When NbPt3 in I4/mmm (+2.4% biaxial strain in the (001) plane, other dimensions held) is calculated with vdW-DF3-opt1, the average Fermi velocity is 4.304 10⁵ m/s.

We ran DFT-r2SCAN on Na₃VTe₄ in #160 and found that its average volume per atom is 30.9 Å3/atom.

We ran PET-OMat-S (machine-learned potential) on Ge₃STe₂ in #8 and found that its formation energy per atom is -0.12 eV atom⁻¹.

When Zn₆STeSe₄ in #12 is calculated with DFT-PBEsol, the theoretical bandgap energy is 0.00 eV.

We ran DFT-r2SCAN on K3MnCl5 in I4/mcm (no spin) and found that its lattice parameter along the a axis is 8.311 Å, its c-axis lattice parameter is 14.23 Å, its D_calc is 2.362 g cm⁻³ and its nearest-neighbor distance averaged over all atoms is 2.659 Å.

We ran LDA+U on Ba2SrRuO6 in Fm-3m and found that its D(E) averaged from about 0.2 eV below to about 0.2 eV above E_F is 0.599 states/eV per atom, its spin polarization around the Fermi energy is 62.23 % and its maximum spin magnetic moment on a single atom is 0.996 μ_B.

When ordered Cd₀.₁₂₅Mg₀.₃₇₅Zn₀.₅Se in #156 is calculated with DFT-r2SCAN, the formation energy per atom is -1.05 eV atom⁻¹.

We ran r2SCAN+D3(BJ) on Xe in #229 (at p = 1.5 GPa) and found that its median of the energy distribution of optical transitions is 10.53 eV.

When ordered In₀.₆₂₅Ga₀.₃₇₅Sb in #12 is calculated with DFT-HSE06, the formation energy per atom is 0.03 eV atom⁻¹.

We ran DFT (LDA) on Co₃Pt₅ in #65 (FM ordering) and found that its net spin moment is 0.89 μ_B/atom.

We ran DFT-PBEsol on FeAlPb in #107 (remark: doubtful: two programs disagree under PBEsol) and found that its average volume per atom is 17.3 Å3/atom.

When CsNbCl₆ in #216 is calculated with MS-B86bl (remark: doubtful), the electron effective mass m* is 4.16 m_e.

When Ni₄P₂O₉ in #62 is calculated with DFT-r2SCAN, the frequency of the lowest Γ-point optical mode (negative values denote imaginary frequencies) is 51.21 1/cm.

We ran PET-OMat-S (machine-learned potential) on Nb₄Ga₃ in #139 and found that its frequency of the lowest Γ-point optical mode (negative values denote imaginary frequencies) is 59.51 1/cm.

We ran revTPSS on NaTiS₂ in #164 and found that its D(E) averaged from about 0.2 eV below to about 0.2 eV above E_F is 0.592 states/eV per atom and its average Fermi velocity is 3.207 10⁵ m/s.

When Re₃Se₂Te₄ in #156 is calculated with SCAN, the D(E) averaged from about 0.2 eV below to about 0.2 eV above E_F is 0.840 states/eV per atom.

When ordered SbGaSe₁.₅Te₁.₅ in #10 (shear strain of +3.6% between the [010] and [100] directions) is calculated with r2SCAN+D3(BJ), the nearest-neighbor distance averaged over all atoms is 2.690 Å, the minimum first-shell distance around Ga is 2.539 Å and the distance from gallium to the furthest atom in its first coordination sphere is 3.017 Å.

When Si₇C in #6 (at p = 2.5 GPa) is calculated with DFT-PBEsol, the D(E) averaged from about 0.2 eV below to about 0.2 eV above E_F is 0.101 states/eV per atom.

We ran DFT-PBEsol on Bi₂Se₃ in #166 (at p = 2 GPa) and found that its average volume per atom is 25.6 Å3/atom. Measurements on Bi2Se3 (R-3m) at ambient pressure find a volume of 28.38 Å³/atom (diffraction).

When K₂SrMnV₂O₈ in #164 is calculated with PET-OMat-S (machine-learned potential), the average volume per atom is 15.0 Å3/atom.

We ran DFT-r2SCAN on SrIrCo in #74 and found that its average volume per atom is 18.6 Å3/atom.

When ZnHgV₂O₇ in #5 (100% unlike-species pairs, C2 ordering) is calculated with DFT-PBEsol, the median of the energy distribution of optical transitions is 5.386 eV.

We ran rMGGAC on LiCd₂InSe₄ in #121 ((001) biaxial strain, ε = +3%) and found that its theoretical bandgap energy is 2.23 eV.

When Bi₄S₃ in #166 is calculated with r2SCAN+D3(BJ), the D(E) averaged from about 0.4 eV below to about 0.4 eV above E_F is 0.139 states/eV per atom.